Computed values

[r²SCAN+rVV10] NbTi₂Te₂Se₄ [C2/m]: V/N = 24.5 Å3/atom
[LDA] fluorite-type nickel disilicide: V/N = 12.8 Å3/atom [experimental value: volume = 13.17 Å³/atom (diffraction)]
[PET-OMat-S (machine-learned potential)] CsAgRuBr6 [P312]: V/N = 39.1 Å3/atom
[r2SCAN] TiGeO₄ [I4₁/a]: V/N = 9.5 Å3/atom
[PBEsol] IrCuO4 [I41md]: V/N = 10.1 Å3/atom
[PBEsol] Ca₆Cu₆AsP₃Sb₂ [P6̄]: V/N = 18.4 Å3/atom
[r2SCAN] IrCo₂Ni₂Al₅ [P4mm]: V/N = 12.0 Å3/atom
[HSE06] Sr₂Cu₂O₃ [C2/m]: V/N = 18.5 Å3/atom
[EAM (force field)] Ta₂Pt₄Ni₃ [C2/m]: V/N = 14.0 Å3/atom
[HSE06] SrMg₅Se₅S [Cm]: V/N = 21.5 Å3/atom
[PBEsol] Sc₂HfNiCu₂Al₃ [Amm2]: V/N = 15.8 Å3/atom
[PBEsol] MgY₂Sc [P4/mmm]: V/N = 27.1 Å3/atom